| Crystal | Symmetry | Case | experiment | Theory | Remark | Result |
|---|---|---|---|---|---|---|
| C6H16Al2Cl4N2 | P-1 | - | - | TASK | - | hole eff. mass (directional harmonic avg.) 3.483 m_e |
| trigonal PtSrTeO6 | P312, no. 149 | - | - | mBJ | - | hole eff. mass (directional harmonic avg.) 4.227 m_e |
| rhombohedral Al3Sc2BN6 | R3, no. 146 | (0001) biaxial strain, ε∥ = +3%, ε⊥ = 0 | - | SOGGA | doubtful | hole eff. mass (directional harmonic avg.) 2.015 m_e |
| In2Sc3GaN6 | Pm | - | - | DFT (r2SCAN) | - | hole eff. mass (directional harmonic avg.) 0.481 m_e |
| trigonal Sc2CF2 | P-3m1, no. 164 | - | - | rVV10 | doubtful | hole eff. mass (directional harmonic avg.) 1.079 m_e |
| cubic NbAlPb2O6 | Fm-3m, no. 225 | under uniaxial strain of -1.2% in the [110] direction | - | DFT-PBEsol | - | hole eff. mass (directional harmonic avg.) 0.412 m_e; strain-induced change in total energy 1.474 meV/atom; applied uniaxial stress (σ > 0 for tension) -3.125 GPa |
| monoclinic Zn2Cd2Se3Te | C2, no. 5 | - | - | MN15-L | - | hole eff. mass (directional harmonic avg.) 0.277 m_e |
| Cs2HgSe2 | C2/m | +1.2% biaxial strain in the (001) plane | - | DFT (r2SCAN) | - | hole eff. mass (directional harmonic avg.) 1.278 m_e; strain-induced change in total energy 0.894 meV/atom; half-trace of the in-plane stress tensor (compression negative) 0.289 GPa |
| Cs2CdClI3 | Immm | - | - | DFT-PBEsol | doubtful | hole eff. mass (directional harmonic avg.) 1.140 m_e |
| tetragonal CdTe (cadmium(II) telluride) | P4_2/mnm, no. 136 | [001]–[110] shear strain: +1.12% | unstrained CdTe (F-43m): hole mass = 0.72 mₑ (of the heavy hole) | GLLB-SC | - | hole eff. mass (directional harmonic avg.) 0.252 m_e |
| monoclinic AuCl3 (auric chloride) | P2_1/c, no. 14 | at p = 8 GPa | - | HSE06+D3(BJ) | doubtful | hole eff. mass (directional harmonic avg.) 1.514 m_e |
| triclinic C18H12N4 | P-1, no. 2 | at p = 2 GPa | - | SCC-DFTB+LJ (tight binding) | doubtful | hole eff. mass (directional harmonic avg.) 1.658 m_e |
| orthorhombic Al2AgCuTe4 | Aem2, no. 39 | - | - | DFT-PBEsol | doubtful: the gap is so narrow that the bands may be inverted | hole eff. mass (directional harmonic avg.) 0.447 m_e |
| InAl3P3Sb | Pmm2 | - | - | rev-vdW-DF2 | doubtful | hole eff. mass (directional harmonic avg.) 0.245 m_e |
| MgTiO3 | Cmcm | - | MgTiO3 (ilmenite structure, R-3): longitudinal speed of sound = 8.38 km/s (polycrystal) | DFT-PBEsol | - | hole eff. mass (directional harmonic avg.) 0.755 m_e; modulus of rigidity (Hill average) 70.85 GPa; VRH-averaged elastic modulus E 187.9 GPa; VRH Poisson's ratio 0.326; vL (polycrystal) 8.125 km/s |
| orthorhombic HfCs2I3Cl3 | Fmm2, no. 42 | - | - | DFT (r2SCAN) | - | hole eff. mass (directional harmonic avg.) 0.766 m_e |
| keatite (silicon(IV) oxide) | P4_32_12, no. 96 | [001]–[110] shear strain: +2.4% | - | SOGGA11 | doubtful | hole eff. mass (directional harmonic avg.) 3.476 m_e |
| monoclinic Al7InAs7P | Cm, no. 8 | (100) biaxial strain, ε∥ = +3%, ε⊥ = 0 | - | DFT-PBEsol | - | hole eff. mass (directional harmonic avg.) 0.201 m_e; strain-induced change in total energy 21.25 meV/atom; half-trace of the in-plane stress tensor (compression negative) 4.627 GPa |
| B2S2O9 | C2 | - | - | mTASK | - | hole eff. mass (directional harmonic avg.) 2.924 m_e |
| orthorhombic CdNa2Br4 | Cmmm, no. 65 | under uniaxial strain of -0.75% in the [001] direction | - | mTASK | doubtful | hole eff. mass (directional harmonic avg.) 1.894 m_e |
| monoclinic AlSbSe | P2_1/m, no. 11 | lattice fixed to that of AlAsSe | - | r2SCAN+D3(BJ) | doubtful | hole eff. mass (directional harmonic avg.) 0.363 m_e |
| tetragonal Al2Ga3As5 | I-4m2, no. 119 | under uniaxial strain of +1.5% in the [100] direction | - | DFT-PBEsol | - | hole eff. mass (directional harmonic avg.) 0.133 m_e; strain-induced change in total energy 1.634 meV/atom; applied uniaxial stress (σ > 0 for tension) 1.583 GPa |
| InAlO3 | R3c | -1% biaxial strain in the (0001) plane | - | SCAN | - | hole eff. mass (directional harmonic avg.) 2.290 m_e; strain-induced change in total energy 3.911 meV/atom; half-trace of the in-plane stress tensor (compression negative) -5.369 GPa |
| rhombohedral AlMgAsSe | R3m, no. 160 | - | - | DFT-PBEsol | - | hole eff. mass (directional harmonic avg.) 0.261 m_e |